Formula; Symmetry; Method; Remark; Result; experimental value
gallium antimonide–indium phosphide heterointerface grown on InAs₀.₀₃P₀.₉₇(110); -; HSE06 + SOC; -; "conduction band offset E_c(InP) − E_c(GaSb) -0.345 eV; valence band offset E_v(GaSb) − E_v(InP) 1.32 eV; computed band gap E_g of GaSb 0.400 eV; computed band gap E_g of InP 1.37 eV"; -
rock-salt niobium nitride (100) on dysprosium(0001), fit 2; -; r2SCAN+rVV10; -; "work of separation 2.90 J/m^2; smallest cross-interface atomic separation 2.29 Å; contact potential difference -0.330 eV"; -
Fm-3m Al(111) on R-3m Cs2O(0001); -; r2SCAN+rVV10 with HSE06 band edges; this method failed a lab check: a barrier's change between two metals on one substrate; "electron Schottky barrier 1.65 eV; hole Schottky barrier 0.616 eV"; -
P4mm BaTiO3(100) on Pm-3m BaZrO3(110); -; r2SCAN+rVV10 with HSE06 band edges; -; "valence band offset E_v(BaTiO₃) − E_v(BaZrO₃) -0.230 eV; conduction band offset E_c(BaTiO₃) − E_c(BaZrO₃) -1.62 eV"; -
KPrTe₂(101̄4)/AgYTe₂(100) heterointerface; -; r2SCAN+rVV10 with HSE06 band edges; 4f levels left out; "valence band offset E_v(KPrTe₂) − E_v(AgYTe₂) -0.160 eV; conduction band offset E_c(KPrTe₂) − E_c(AgYTe₂) 0.00468 eV"; -
delafossite CuAlO2; R-3m; r2SCAN+U; -; V/N 10 Å^3/atom; volume 10.04 Å³/atom (diffraction)
W(110) on MgO(001) (rock salt structure); -; r2SCAN+rVV10; this method failed a lab check: a work of adhesion's change between two substrates; "work of separation 0.890 J/m^2; work of adhesion (capped at twice the metal surface energy) 0.893 J/m^2; Young–Dupré contact angle 140 °"; -
zinc selenide (110) on orthorhombic calcium stannate (001); -; r2SCAN+rVV10; -; "work of separation 1.20 J/m^2; smallest cross-interface atomic separation 2.00 Å; dipole potential step across the interface 0.665 eV"; -
lithium fluoride (100) with a cubic tantalum nitride (100) overlayer; -; r2SCAN+rVV10 with HSE06 band edges; this method failed a lab check: a barrier's change between two metals on one substrate; "electron Schottky barrier 4.47 eV; hole Schottky barrier 7.38 eV"; -
Im-3m Mo(110) on Pm-3m HfIr3(110); -; r2SCAN+rVV10; -; "work of separation 5.67 J/m^2; smallest cross-interface atomic separation 2.51 Å; contact potential difference -0.142 eV"; -
calcium sulfide (100) on AlInAs₂(001) [zincblende (100)], fit 2; -; r2SCAN+rVV10; -; "work of separation 0.827 J/m^2; smallest cross-interface atomic separation 2.80 Å; dipole potential step across the interface -1.31 eV"; -
PbZrₓHf₁₋ₓO₃ (x = 0.5)–CaₓPb₁₋ₓZrO₃ (x = 0.5) heterointerface grown on PrScO₃(001); -; a dielectric-dependent hybrid + SOC; -; "valence band offset E_v(PbZr₀.₅Hf₀.₅O₃) − E_v(Ca₀.₅Pb₀.₅ZrO₃) -0.295 eV; computed band gap E_g of PbZr₀.₅Hf₀.₅O₃ 2.92 eV; computed band gap E_g of Ca₀.₅Pb₀.₅ZrO₃ 4.32 eV"; -
magnesium iodide (0001)/Cu₃AsS₄(010) heterointerface; -; r2SCAN+rVV10 with HSE06 band edges; -; "valence band offset E_v(MgI₂) − E_v(Cu₃AsS₄) -1.21 eV; conduction band offset E_c(MgI₂) − E_c(Cu₃AsS₄) 1.96 eV"; -
AlB2-type zirconium diboride; P6/mmm; DFT (r2SCAN); -; V/N 10 Å^3/atom; volume 10.18 Å³/atom (diffraction)
magnesium fluoride (110)/RbNdO₂(0001) heterointerface, fit 2; -; r2SCAN+rVV10 with HSE06 band edges; 4f levels left out; "valence band offset E_v(MgF₂) − E_v(RbNdO₂) -8.62 eV; conduction band offset E_c(MgF₂) − E_c(RbNdO₂) -3.77 eV"; -
CdTh6Te5; P4/mmm; r2SCAN+rVV10; -; E_form -1.0 eV per atom; -